DFT results

At the hybrid DFT (HSE06) level, α-Ga2O3 shows a V/N of 10 Å³/atom. In the lab, Ga2O3 (C2/m) shows a volume of 10.44 Å³/atom (273 K, diffraction).
According to r2SCAN-L, CoTe (I-4m2) has a N(E) within ~0.4 eV of E_F of 1.230 states/eV per atom.
According to DFT (PBEsol), AgScTe2 (I-42d) has a computed energy band gap of 1.3 eV.
According to DFT (PBEsol), Nb2Mn4GeSi (P4/mmm, no. 123) (remark: without LO-TO splitting) has a highest optical phonon frequency at Γ of 364 cm^-1.
According to DFT (PBEsol), IrRuNi4Al6 (I4mm) has an elastic modulus C33 of 249.4 GPa, an elastic modulus C44 of 132.1 GPa, a VRH Poisson's ratio of 0.291, a polycrystalline longitudinal sound velocity of 6.369 km s⁻¹, a polycrystalline transverse sound velocity of 3.457 km s⁻¹ and an elastic-constant Debye temperature T_D of 497.1 K.
At the HSE06+D3 level, Hf2Zr2Se7Te (Pm, no. 6) (+1.5% uniaxial strain along [100], other dimensions held) shows a mean distance to the closest neighbouring atom of 2.687 Å, a minimum distance from Hf to its nearest neighbors of 2.645 Å and a distance from hafnium to the furthest atom in its first coordination sphere of 2.876 Å.
At the DFT (PBEsol) level, ScRuZn5 (P4/mmm, no. 123) (on the lattice of ScRuAl5) shows a N(E) within ~0.2 eV of E_F of 0.675 states/eV per atom, an elastic modulus C11 of 112.9 GPa, an elastic modulus C12 of 37.46 GPa, an elastic modulus C13 of 84.33 GPa, an elastic modulus C33 of 90.22 GPa and an elastic modulus C44 of 55.63 GPa.
According to HSE06+D3, C28H12F4N4O2S2 (P-1, no. 2) (at 1 GPa) has a distance from fluorine to the furthest atom in its first coordination sphere of 1.329 Å and a volume change of -6.866 %.
According to SevenNet-l3i5+D3(BJ) (machine-learned potential), C8H20AuF6N4P (C2/m, no. 12) (at 1 GPa) has a V/N of 9 Å³/atom. Experimentally, C8H20AuF6N4P (C2/m) at ambient pressure has a volume of 9.40 Å³/atom (90 K, diffraction).
At the DFT (r2SCAN) level, HfCoGe (Pnma, no. 62) (+3% biaxial strain in the (010) plane) shows a cell length a of 6.639 Å, a b lattice parameter of 3.781 Å, a cell length c of 7.340 Å, a theoretical density of 11.18 g/cc, a mean distance to the closest neighbouring atom of 2.490 Å and a minimum distance from Co to its nearest neighbors of 2.381 Å.
At the DFT (r2SCAN) level, V2InO6 (C2/m, no. 12) shows a cell length a of 9.439 Å, a b lattice parameter of 3.565 Å, a cell length c of 6.763 Å, a theoretical density of 5.053 g/cc, a mean distance to the closest neighbouring atom of 1.815 Å and a conventional unit-cell parameter β of 115.4 °.
According to WC, CaBi2SnO6 (R3, no. 146) has a computed minimum direct energy gap of 3.115 eV.